DFT results

formula, symmetry, case, method, result, experiment
CsCo(SO4)2, P-1, -, r2SCAN+U, total magnetic moment per atom 0.00 Bohr magnetons per atom, -
MgNi3, Pm-3m, -, r2SCAN, formation energy from the elements -0.02 eV per atom, -
NiMnO2(OH)2, C2/m, -, r2SCAN+rVV10, computed minimum direct band gap 1.43 eV, -
Bi2Pd5O8, P-4m2, -, r2SCAN+rVV10, volume 13.0 A^3/atom, -
MgZnSi2P4, P2221, -, r2SCAN, total magnetic moment per atom 0.00 Bohr magnetons per atom, -
Ti5Al3, I4/mmm, (114)-oriented surface, r2SCAN, work function Φ 4.39 eV, -
perovskite TlCrO3, -, -, r2SCAN with spin-orbit coupling, θ_cant 0.50 deg; weak FM moment per magnetic site 0.024 μB, -
YNiSi2, Cmcm, -, r2SCAN, shear modulus of elasticity 72.7 GPa; Young's modulus 184 GPa, -
Cs2RbAs7, P1, -, HSE06 under pressure (with r2SCAN's cells and pressures), HSE06 band gap volume deformation potential 1.15 eV; dE_g/d ln V of the lowest direct gap (HSE06) 1.15 eV, -
LiAlSiS4, I-4, -, HSE06, computed bandgap energy 4.45 eV, -
RaAg2SnSe4, I222, -, r2SCAN+rVV10, formation energy from the elements -0.84 eV per atom, -
Sr4Bi2O, I4/mmm, -, HSE06, total magnetic moment per atom 0.00 Bohr magnetons per atom, -
Ni2SbTe, P-6m2, -, r2SCAN, computed bandgap energy 0.00 eV, -
V2O5, Cc, -, r2SCAN+U, volume 13.4 A^3/atom, V2O5 (Pmmn): volume 12.65 Å³/atom (diffraction)
As2P2Te, P212121, -, r2SCAN, total magnetic moment per atom 0.00 Bohr magnetons per atom, -
LiOH·H2O, Pm, -, r2SCAN+rVV10, total magnetic moment per atom 0.00 Bohr magnetons per atom, -
TaIrGe, P63mc, no spin, r2SCAN, formation energy from the elements -0.46 eV per atom, -
Lu5IrPb2, Ima2, -, r2SCAN, crystal density 11.95 g/cm3; E_compound − E_competing phases 55 meV per atom; E_coh 4.96 eV per atom; density of states at the Fermi level 0.52 per eV per atom, -
K2CuMnF6, I4/mmm, -, r2SCAN+U, formation energy from the elements -2.72 eV per atom, -
K2AuPSe4, P21/m, -, r2SCAN+rVV10, computed bandgap energy 0.76 eV, -
Ba2TiVO6, I4mm, -, r2SCAN, volume 12.8 A^3/atom, -
wurtzite MgTe, P63mc, -, DD-RSH-CAM with spin-orbit coupling, computed DD-RSH-CAM minimum direct gap minus fundamental gap 0.00 eV, -
Sr2PdGe2O7, C2/c, compare: mixture, PBEsol, GGA-PBEsol atomic volume 14.20 A^3/atom; energy of formation ΔEf (GGA-PBEsol) -2.028 eV per atom, -
Ca5La2C, R-3m, -, PBE, formation energy from the elements -0.03 eV per atom, -